With DFT (r2SCAN), we obtain for AgAlTe$_2$ (Pmn2$_1$, no. 31) a calculated band-gap energy of 0.30 eV. When AgAlTe2 (I-42d) is measured, the band gap is 2.27 eV.
Calculations on Cs$_2$AgCl (Cmcm, no. 63) with GAM yield a calculated band-gap energy of 0.00 eV.
Calculations on Ni2SbAsO8 (Imm2) with DFT (r2SCAN) yield a calculated band-gap energy of 0.00 eV.
Calculations on ZrP$_2$O$_6$H$_2$ (P$\bar{3}$m1, no. 164) (under biaxial strain of -0.8% in the (0001) plane) with HSE06+D3 yield a calculated band-gap energy of 6.28 eV.
Calculations on MoCoSi (Pnma, no. 62) with hybrid DFT (HSE06) yield a calculated band-gap energy of 0.00 eV.
Calculations on In$_3$GaSe$_3$S (Cm, no. 8) (under biaxial strain of -2% in the (100) plane) with DFT (LDA) yield a calculated band-gap energy of 0.95 eV.
Calculations on cubic K$_2$TeBr$_6$ (ε_[001] = -2%, uniaxial) with DD-PBE0 yield a calculated band-gap energy of 3.33 eV. Experimentally, unstrained K2TeBr6 (P21/c) has an optical gap of 2.17 eV (optical).
With DSH, we obtain for Ba$_2$AlNbO$_6$ (Fm$\bar{3}$m, no. 225) a calculated band-gap energy of 5.59 eV.
With mBJ, we obtain for K$_3$AuSn$_4$ (Pmmn, no. 59) a calculated band-gap energy of 0.75 eV.
With DFT (r2SCAN), we obtain for CdSnO2 (Pmm2) (at 8 GPa) a calculated band-gap energy of 0.42 eV.
Calculations on CsCl-type TlBr (Pm-3m) with DD-r²SCANH yield a calculated band-gap energy of 3.18 eV. In the lab, it shows a band gap of 2.64 eV (cubic, 4.2 K).
Calculations on TiTa$_2$VS$_8$ (P2/m, no. 10) (keeping the HfTa$_2$VS$_8$ lattice) with HSE03 yield a calculated band-gap energy of 0.00 eV.
With B3LYP, we obtain for chalcopyrite ZnSiAs$_2$ (I$\bar{4}$2d, no. 122) (ε_[001] = +2.4%, uniaxial) a calculated band-gap energy of 2.24 eV. In experiments on unstrained ZnSiAs2 (I-42d), the band gap is 1.7 eV.
Calculations on CdBiAsO$_5$ (P$\bar{1}$, no. 2) with SCAN+rVV10 yield a calculated band-gap energy of 3.51 eV.
With DD-r²SCANH, we obtain for PAt$_3$ (R$\bar{3}$, no. 148) a calculated band-gap energy of 1.87 eV.
With hybrid DFT (HSE06), we obtain for MgCu$_2$TiSe$_4$ (I$\bar{4}$, no. 82) a calculated band-gap energy of 1.84 eV.
Calculations on Mg$_4$SnSiO$_8$ (P3m1, no. 156) (ε_[1$\bar{1}$00] = +2%, uniaxial) with HSE03 yield a calculated band-gap energy of 4.49 eV.
Calculations on GaAl$_4$As$_5$ (I$\bar{4}$m2, no. 119) (uniaxial ε_[110] = +2%, ε$_⊥$ = 0) with B3PW91 yield a calculated band-gap energy of 2.41 eV.
Calculations on In$_2$GaAlO$_6$ (Cm, no. 8) (under biaxial strain of +1% in the (010) plane) with GW (G0W0@PBE) yield a calculated band-gap energy of 3.15 eV.
Calculations on TaTiCo$_3$Cu (R3m, no. 160) with hybrid DFT (HSE06) yield a calculated band-gap energy of 0.00 eV.
Calculations on ZrIr2Co (P4/mmm) (-3.6% biaxial strain in the (100) plane, other dimensions held) with DFT (r2SCAN) yield a calculated band-gap energy of 0.00 eV.
With DFT (PBEsol), we obtain for ZnWO4 (P2/c) a calculated band-gap energy of 2.84 eV.
Calculations on C$_5$H$_8$O$_3$S$_2$ (P2$_1$/c, no. 14) (at p = 1 GPa) with HSE06+D3 yield a calculated band-gap energy of 4.07 eV.
Calculations on Cu6SnMoS8 (F-43m) (at 8 GPa) with hybrid DFT (HSE06) yield a calculated band-gap energy of 1.64 eV.